DFT results

formula & space group & case & functional & remark & result & experiment \\
\hline
TaNbN2 & P-6 & - & DFT-r2SCAN & - & crystallographic density Dx 11.00 g/cm³; average distance from each atom to its closest neighbor 2.090 Å; a 5.214 Å; length of lattice vector c 5.809 Å; mean first-shell distance at the Nb site 2.114 Å & - \\
Fe3Ge & Fm-3m & - & r2SCAN+rVV10 & - & N(E) within ~0.2 eV of EF 0.761 states/eV per atom; avg. Fermi velocity vF 3.712 10⁵ m/s; spin polarization around the Fermi energy -49.98 %; maximum local spin moment 2.698 μ_B & Fe3Ge (Pm-3m): ordered moment 2.2 μB (for Fe, by magnetisation measurements) \\
KLaGeF6 & P3, #143 & - & DFT-PBEsol & - & static dielectric constant 12.7 & - \\
Sc2CrN3 & I4/mmm, #139 & - & DFT-PBEsol & not the ground state & net magnetization 0.45 μB per atom & - \\
Y2Ag2Ga & Cmmm, #65 & lattice fixed to that of Y2Cu2Ga & DFT-HSE06 & - & lowest zone-center optical phonon frequency (negative if imaginary) 54.48 1/cm & - \\
B3 BeTe & - & - & revPBE0 & - & calculated energy gap 3.45 eV & band gap 2.8 eV (zinc blende, 300 K, indirect, optical reflection) \\
ordered Ga0.8Al0.2Sb & R3m, #160 & - & PET-MAD-S 1.6+D3(BJ) (machine-learned potential) & - & elastic stiffness c44 24.82 GPa; Poisson's ratio from the Hill-averaged bulk and shear moduli 0.269; Vickers hardness predicted by an empirical model 4.247 GPa; polycrystalline longitudinal elastic wave velocity vl 4.093 km/s; S-wave velocity of the polycrystalline material 2.299 km/s; θD from elastic constants 249.2 K & - \\
RbCoSe2 & I-4m2, #119 & - & DFT-PBEsol & - & formation energy -0.50 eV per atom & - \\